cubic FeAlSr<sub>6</sub>O<sub>2</sub> (space group Fm-3m), under uniaxial strain of -1.5% in the [111] direction, other dimensions fixed by DFT (r2SCAN) -> net magnetic moment μ 0.12 μB per atom
rhombohedral Al<sub>5</sub>N<sub>2</sub>P<sub>3</sub> (space group R3m), under uniaxial strain of -2.4% in the [11-20] direction, other dimensions fixed by DFT (r2SCAN) -> elastic strain energy 5.823 meV/atom, tension-positive uniaxial stress -4.950 GPa
tetragonal MgSr<sub>5</sub> (space group P4/mmm) by DFT (r2SCAN) -> crystal density 2.549 g cm⁻³, average distance from each atom to its closest neighbor 3.974 angstrom, cell parameter a 4.303 angstrom, lattice constant c 16.27 angstrom, average distance from the Sr site to its first coordination shell 4.192 angstrom
monoclinic PtHf<sub>2</sub>Se<sub>3</sub>STe<sub>2</sub> (space group Cm), (001) in-plane biaxial strain of +2% by r2SCAN+D3(BJ) -> cell volume per atom 25.9 Å³ per atom
Sb2GaP3 (space group R3) by hybrid DFT (HSE06) -> cell volume per atom 25.2 Å³ per atom
cubic In<sub>4</sub>PdNi<sub>3</sub> (space group Im-3m) by HSE12 (remark: doubtful) -> DOS near E<sub>F</sub> (about ±0.2 eV) 0.310 states/eV per atom
Be3CdZn3S7 (space group R3m) by DFT (r2SCAN) -> cell parameter a 3.689 angstrom, lattice constant c 64.40 angstrom, crystal density 3.675 g cm⁻³, average distance from each atom to its closest neighbor 2.209 angstrom
hexagonal Zn<sub>3</sub>Cu<sub>2</sub>La (space group P6/mmm) by DFT (PBEsol) -> ΔE<sub>f</sub> -0.29 eV/atom
AlPbO3 (space group P-31m) by GW (G0W0 from HSE06) -> calculated band gap E<sub>g</sub> 1.66 eV
trigonal ordered In<sub>0.5</sub>Al<sub>0.5</sub>N (space group P3m1), +1.5% uniaxial strain parallel to [0001] by DSH -> calculated lowest direct band-gap energy E<sub>dir</sub> 1.708 eV; vs experiment: In0.5Al0.5N (alloy, wurtzite, P63mc): optical gap 2.56 eV (film, sputtered on sapphire, degenerate n-type 10^20-10^21 cm-3, Burstein-Moss shifted)
SrIrPdGa2 (space group I-4m2) by DFT (PBEsol) -> DOS near E<sub>F</sub> (about ±0.2 eV) 0.459 states/eV per atom, isotropic shear modulus μ (Hill approximation) 44.05 GPa, E<sub>Hill</sub> 113.9 GPa, single-crystal elastic constant C11 139.9 GPa, single-crystal elastic constant C12 73.30 GPa, single-crystal elastic constant C13 69.19 GPa
trigonal ordered In<sub>0.5</sub>Al<sub>0.5</sub>Sb (space group P3m1), (0001) in-plane biaxial strain of -2.25% by N12 -> calculated lowest direct band-gap energy E<sub>dir</sub> 0.390 eV
hexagonal In<sub>3</sub>RhSc<sub>3</sub>Si<sub>2</sub> (space group P-62m) by AM05 -> cell volume per atom 18.9 Å³ per atom
tetragonal Hf<sub>3</sub>Se<sub>2</sub> (space group I4/mmm) by r2SCAN+rVV10 -> ΔE<sub>f</sub> -1.08 eV/atom
rhombohedral BaFrF<sub>3</sub> (space group R3c) by DFT (r2SCAN) (remark: doubtful) -> hole eff. mass (directional harmonic avg.) 1.857 m₀
monoclinic SnHgAu<sub>2</sub>S<sub>3</sub>Te (space group Cm) by PET-MAD-S 1.6 (machine-learned potential) -> lowest ω<sub>opt</sub>(Γ) (< 0 if imaginary) 25.36 cm^-1
tetragonal diindium pentatelluride (space group I4/m), (001) in-plane biaxial strain of -4.5% by DFT (r2SCAN) -> cell volume per atom 33.4 Å³ per atom; vs experiment: unstrained In2Te5 (C2/c): volume 35.19 Å³/atom (diffraction)
tetragonal Y<sub>2</sub>SiMoO<sub>8</sub> (space group I-4), (001) in-plane biaxial strain of +1.2% by DFT (LDA) -> calculated band gap E<sub>g</sub> 2.34 eV
tetragonal Rb<sub>2</sub>SeCl<sub>4</sub>I<sub>2</sub> (space group I4/mmm) by DFT (r2SCAN) -> ⟨ε<sub>∞</sub>⟩ 4.223, static refractive index n(0) averaged over directions 2.055
monoclinic WAlN<sub>3</sub> (space group P2<sub>1</sub>/m) by hybrid DFT (HSE06) (remark: doubtful) -> hole eff. mass (directional harmonic avg.) 1.074 m₀
monoclinic PtSn<sub>2</sub>HfS<sub>8</sub> (space group C2/m), (100) in-plane biaxial strain of +1.5% by BEEF-vdW -> calculated lowest direct band-gap energy E<sub>dir</sub> 0.942 eV
rhombohedral Ti<sub>2</sub>GeN (space group R-3m) by PET-OMAD-S (machine-learned potential) -> ΔE<sub>f</sub> -1.32 eV/atom
WCl6 (space group R-3), at 2 GPa by PET-OMAD-S+D3(BJ) (machine-learned potential) -> cell volume per atom 21.3 Å³ per atom; vs experiment: WCl6 (R-3) at ambient pressure: volume 25.50 Å³/atom (diffraction)
rhombohedral Tl<sub>2</sub>MgSe<sub>4</sub> (space group R-3m) by BEEF-vdW -> cell volume per atom 31.0 Å³ per atom